kingite (Al3(PO4)2F3·7H2O): calculated and measured properties

Volume
- lab: 8.72 Å³/atom (diffraction)
- calculated, r2SCAN+rVV10: 8.46 Å³/atom